Simulation summary

Compound & Symmetry & Functional & Remark & Result & expt. \\
\hline
tetragonal Cu2Nb & I4/mmm & HSEsol & - & density of states N(E) averaged over approximately EF ± 0.2 eV 0.631 states/eV per atom; avg. Fermi velocity vF 5.988 10⁵ m/s & - \\
Li2RhO2F & P-3m1 & PET-OMat-S (machine-learned potential) & without LO-TO splitting & highest optical phonon frequency at Γ 575 cm^-1 & - \\
ScKTe2 & P-421m & DD-r²SCANH & - & calculated minimum direct band gap 1.707 eV & - \\
rhombohedral La2O3 (lanthana) & R-3 & PET-OMAD-S (machine-learned potential) & - & volume per atom 18.9 Å3/atom & La2O3 (Ia-3): volume 18.62 Å³/atom (diffraction) \\